Simulation summary

[r2SCAN meta-GGA] Zr2Ru2PtGe2 in P-4m2, interstitial He: binding energy Eb of one inserted He atom = -0.99 eV, ΔV on adding one He atom = 4.5 Å^3, M_tot(host cell + one He atom) − M_tot(host cell) = 0.00 Bohr magnetons
[DFT (PBE)] BaPtSr (211) in F-43m, cubic: γ_surf = 0.46 J/m2
[HSE06 hybrid DFT] As2CaSn in I4/mcm, tetragonal: calculated band gap = 0.27 eV
[DFT (PBE)] Li2Ir in P6/mmm, (10-10) surface: work function = 3.23 eV
[r2SCAN meta-GGA] CuKNdO3 in C2/m, monoclinic: density = 5.45 g/cm³, energy above the lowest-energy combination of other phases = -22 meV per atom
[r2SCAN+rVV10] AgCaSb in P4/nmm, tetragonal: cell volume per atom = 25.0 Å^3/atom [experiment: AgCaSb (Pnma): volume 24.75 Å³/atom (diffraction)]
[r2SCAN meta-GGA] F6MgPt in R-3, rhombohedral: cell volume per atom = 12.3 Å^3/atom
[PBEsol] HfO2: the (−111) surface of monoclinic HfO2 with 5 F and 1 H added, and 2 O removed, structure 4c34fa: energy relative to the initial configuration = -0.34 eV
[HSE06 hybrid DFT] CdF7Ta in Cmcm, orthorhombic: calculated band gap = 7.21 eV
[PET-OMat, on slabs that it relaxed and DFT didn't] ILa2Os2 in P-6m2, hexagonal, face: (0 0 1): area-weighted surface energy ⟨γ⟩ from the Wulff construction (MLIP-relaxed slabs, no DFT relaxation) = 0.45 J/m2, fraction of the equilibrium crystal shape covered by its dominant {hkl} family, from slabs relaxed only with a machine-learning potential = 60 %, equilibrium morphology flatness (slabs optimized with a machine-learning force field alone) = 3.96, equilibrium morphology elongation from slabs optimized solely with a machine-learned force field = 1, Wulff particle sphericity Ψ (slabs relaxed by MLFF only) = 0.71, {001} facet fraction in the Wulff construction (MLIP-relaxed slabs, no DFT relaxation) = 60 %
[PBEsol] SiC: 4H-SiC with 3 C added and 1 Si removed, structure 1ddd65: energy relative to the initial configuration = -4.62 eV
[DFT (PBEsol)] GaInP2/In2PAs heterostructure with a cation-first interface and +0.9% strain in In2PAs: barrier layer strain (absolute value) = 6.69 %
[r2SCAN+rVV10] Se7Sn4Sr3 in Cm, monoclinic: cell volume per atom = 29.0 Å^3/atom
[r2SCAN meta-GGA] Ba5Cd4O15Zn6 in Immm, orthorhombic: total magnetic moment per atom = 0.00 μB/atom
[r2SCAN meta-GGA] ErAl2 (erbium dialuminide) in Fd-3m, cubic: density = 6.25 g/cm³, energy above the lowest-energy combination of other phases = -95 meV per atom, density of states at the Fermi energy = 0.63 per eV per atom [experiment: density 6.203 g/cm³ (X-ray density)]
[HSE06 hybrid DFT] CaCl4Ge in C2, monoclinic: calculated minimum direct band gap = 4.42 eV
[optB86b-vdW] Se4TeZr in Cmc2_1, orthorhombic: enthalpy of formation = -0.72 eV atom⁻¹
[HSE06 trap levels in a Markov noise model with charge-sheet steps] three-coordinated fluorine in 2-nm-thick HfO2 on top of 1.1-nm-thick SiO2 with a dipole potential step of +0.2 V: log10 RTS noise [µV] = 1.93
[DFT (PBE)] Lu in P63/mmc, (10-11) surface: work function = 3.26 eV [experiment: Lu (P63/mmc): work function 3.3 eV (experimental value quoted from Michaelson's 1977 compilation)]
[r2SCAN meta-GGA] Co2LuSi2 in I4/mmm, tetragonal: enthalpy of formation = -0.75 eV atom⁻¹
[DFT (PBE)] Ir3Th (0001) in R-3m, rhombohedral: γ_surf = 1.88 J/m2
[r2SCAN meta-GGA] YNiIr2B2 in Cmmm, (111) surface, no spin: γ_surf = 1.99 J/m2
[r2SCAN (on a learned potential's structures, which DFT didn't relax again where its forces were small, with any size correction from that potential's own relaxations)] DyAlO3 (dysprosium aluminate) in R-3c, rhombohedral, ion: Cu, by: interstitial, directions: 1: Cu interstitial migration barrier = 1.18 eV
[HSE06, with the vacuum from r2SCAN+rVV10] La2MoO4(Te2O5)(TeO3) in Pnma, (100) surface: ionization potential from the HSE06 hybrid functional = 7.62 eV, E_vac − E_CBM (HSE06, most stable face) = 3.32 eV